First-principles data

DFT-PBEsol gives ThPdSn (space group F-43m) (on the lattice of ThNiSn) (remark: without LO-TO splitting) a highest Γ-point phonon frequency of 166 cm-1.
SevenNet-l3i5 (machine-learned potential) predicts that GeBi₂Te₄ (space group I-4m2) (remark: without LO-TO splitting) has a highest Γ-point phonon frequency of 107 cm-1. In experiments on GeBi2Te4 (R-3m), the highest zone-centre phonon is 159.8 cm⁻¹ (single crystal, 4 K, Raman scattering).
GFN1-xTB (tight binding) gives CoNiSi₄ (space group P4/mmm) (+2% uniaxial strain along [001], other dimensions held) (remark: without LO-TO splitting) a highest Γ-point phonon frequency of 341 cm-1.
GFN1-xTB (tight binding) gives GeSi2 (space group I-4m2) (+1% biaxial strain in the (001) plane, other dimensions held) (remark: without LO-TO splitting) a highest Γ-point phonon frequency of 416 cm-1.
MACE-MPA-0 (machine-learned potential) predicts that CuPt-ordered InGaSb2 (space group R3m) (remark: without LO-TO splitting) has a highest Γ-point phonon frequency of 194 cm-1.
PBEsol+D3 predicts that KRbAu₂ (space group Fm-3m) (-1.6% biaxial strain in the (001) plane) (remark: without LO-TO splitting) has a highest Γ-point phonon frequency of 129 cm-1.
DFT-PBE gives rhombohedral germanium telluride (-1.6% biaxial strain in the (10-10) plane) (remark: without LO-TO splitting) a highest Γ-point phonon frequency of 160 cm-1. Experimentally, unstrained GeTe (rhombohedral, R3m) has a highest zone-centre phonon of 122 cm⁻¹ (A1 mode, Raman).
PET-OMat-S (machine-learned potential) gives CuBe4As3 (space group P-6m2) (remark: without LO-TO splitting) a highest Γ-point phonon frequency of 440 cm-1.
DFT-r2SCAN gives B2 MgAu (space group Pm-3m) (remark: without LO-TO splitting) a highest Γ-point phonon frequency of 201 cm-1.
PBE+D3(BJ) gives 3R-tungsten disulfide (space group R3m) (at 1 GPa) (remark: without LO-TO splitting) a highest Γ-point phonon frequency of 435 cm-1. As measured, WS2 (P63/mmc) at ambient pressure has a highest zone-centre phonon of 438.3 cm⁻¹ (powder, 300 K, infrared reflectance).
PET-OMat-S (machine-learned potential) gives WPtTe₄ (space group P-3m1) (remark: doubtful: it relaxed to a cell whose proportions differ from the given one's by over 8%; without LO-TO splitting) a highest Γ-point phonon frequency of 198 cm-1.
DFT-PBEsol gives C11b TaNi₂ (at 15 GPa) (remark: doubtful: differences from other cells or methods may come from unequal k-meshes, smearings or other settings; without LO-TO splitting) a highest Γ-point phonon frequency of 278 cm-1.
PET-OMat-S (machine-learned potential) predicts that L12 Pt₃Ni (space group Pm-3m) (remark: not the ground state; without LO-TO splitting) has a highest Γ-point phonon frequency of 198 cm-1.
PET-OMAD-S (machine-learned potential) gives a sheet of CuSnO2 (+1.5% biaxial strain in its plane) (remark: without LO-TO splitting) a highest Γ-point phonon frequency of 515 cm-1.
DFT (LDA) predicts that YMg₂ (space group P6₃/mmc) (remark: without LO-TO splitting) has a highest Γ-point phonon frequency of 332 cm-1.
DFT-PBEsol gives RbCaInP₂ (space group P-4m2) (+1.2% biaxial strain in the (001) plane) (remark: without LO-TO splitting) a highest Γ-point phonon frequency of 314 cm-1.
DFT (LDA) gives cubic strontium titanate (space group Pm-3m) (+1.5% uniaxial strain along [111]) (remark: without LO-TO splitting) a highest Γ-point phonon frequency of 558 cm-1. When unstrained SrTiO3 (cubic perovskite, Pm-3m) is measured, the highest zone-centre phonon is 546 cm⁻¹ (earlier experimental reports).
MACE-MPA-0+D3(BJ) (machine-learned potential) predicts that Mg2ZrGeO6 (space group Pmm2) (remark: without LO-TO splitting) has a highest Γ-point phonon frequency of 738 cm-1.
PET-OMat-S (machine-learned potential) predicts that InGaPAs (space group P3m1) (-2% uniaxial strain along [0001]) (remark: without LO-TO splitting) has a highest Γ-point phonon frequency of 333 cm-1.
PET-OMAD-S (machine-learned potential) predicts that TlInBi2 (space group P4/mmm) (remark: without LO-TO splitting) has a highest Γ-point phonon frequency of 84 cm-1.
DFT-PBEsol gives Cd₅ZnS₆ (space group P3m1) (-0.5% biaxial strain in the (0001) plane) (remark: without LO-TO splitting) a highest Γ-point phonon frequency of 323 cm-1.
DFT (LDA) predicts that rock-salt YP (space group Fm-3m) (remark: without LO-TO splitting) has a highest Γ-point phonon frequency of 267 cm-1.
DFT-r2SCAN predicts that CdHgSSe (space group P3m1) (-3% biaxial strain in the (0001) plane) (remark: without LO-TO splitting) has a highest Γ-point phonon frequency of 266 cm-1.
DFT-PBEsol gives NaHgP (space group P6₃mc) (remark: without LO-TO splitting) a highest Γ-point phonon frequency of 231 cm-1.
PET-MAD-S 1.6 (machine-learned potential) predicts that W₂Mo (space group P-3m1) (remark: without LO-TO splitting) has a highest Γ-point phonon frequency of 202 cm-1.
SevenNet-0 (machine-learned potential) predicts that Ti₂CO (space group P-6m2) (remark: without LO-TO splitting) has a highest Γ-point phonon frequency of 519 cm-1.
rev-vdW-DF2 predicts that h-boron nitride (+1.5% uniaxial strain along [0001], other dimensions held) (remark: without LO-TO splitting) has a highest Γ-point phonon frequency of 1345 cm-1. Experiment gives unstrained BN (hexagonal, AA' stacking, P63/mmc) a highest zone-centre phonon of 1367 cm⁻¹ (infrared spectroscopy).
PET-OMat-S (machine-learned potential) predicts that CuSrH₃ (space group Pm-3m) (remark: without LO-TO splitting) has a highest Γ-point phonon frequency of 976 cm-1.
PBEsol+D3(BJ) gives MgZnSe₂ (space group P3m1) (+1.6% biaxial strain in the (0001) plane) (remark: without LO-TO splitting) a highest Γ-point phonon frequency of 306 cm-1.
revPBE+D3(BJ) predicts that selenium (Se) (space group P3₁21) (+1.2% biaxial strain in the (0001) plane) (remark: without LO-TO splitting) has a highest Γ-point phonon frequency of 206 cm-1. In experiments on unstrained Se (trigonal, P3121), the highest zone-centre phonon is 237 cm⁻¹ (A1 mode, Raman scattering).
rev-vdW-DF2 predicts that laurite (ruthenium disulfide) (at 9 GPa) (remark: without LO-TO splitting) has a highest Γ-point phonon frequency of 453 cm-1.
PET-OMat-S (machine-learned potential) predicts that Ru₂GeSi (space group P2₁) (-0.75% uniaxial strain along [010]) (remark: without LO-TO splitting) has a highest Γ-point phonon frequency of 410 cm-1.